Calculated properties

## brownmillerite barium indate, uniaxial [010] strain of +2%
DSH results
computed smallest direct gap: 3.123 eV
experiment: Ba2In2O5 (Ima2): optical gap 2.94 eV (at an unstated temperature, by diffuse reflectance spectroscopy, on a polycrystal)

## zinc metagermanate (space group P2_1/m)
HSE06+D3 results
computed smallest direct gap: 3.646 eV

## cubic ScPb2TaO6 (space group Fm-3m), at 6 GPa
HSE06 results
computed smallest direct gap: 3.664 eV

## bismuthinite (Bi2S3) (space group Pnma), at 6 GPa
HSE06+D3(BJ) results
computed smallest direct gap: 1.662 eV
experiment: Bi2S3 (Pnma): smallest direct gap 1.7 eV (electrodeposited film)

## Li2CuAsS4 (space group I-42m)
mTASK results
computed smallest direct gap: 1.719 eV

## PbCd2SeTe2 (space group P3m1), at p = 0.5 GPa
r2SCAN+SOC results
computed smallest direct gap: 0.490 eV

## Rb2Na2Cu2SbP (space group Pm)
B1WC results
computed smallest direct gap: 1.508 eV
median of the energy distribution of optical transitions: 3.938 eV

## Ga2Al2NAs3 (space group P-4m2), +2.25% biaxial strain in the (001) plane, other dimensions held
vdW-DF results
computed smallest direct gap: 0.590 eV